La3Au3Sb4 (I-43d) / HSE06 hybrid DFT / theoretical least direct gap: 1.03 eV / density: 9.43 g/cm³ / energy above competing phases: -65 meV/atom; vs experiment: smallest direct gap 0.7 eV (polycrystal, optical reflectivity)
rhombohedral Al4C3 (R-3m) / PBE0 / theoretical least direct gap: 3.59 eV / density: 2.99 g/cm³ / energy above competing phases: -192 meV/atom; vs experiment: density 2.95 g/cm³ (D71)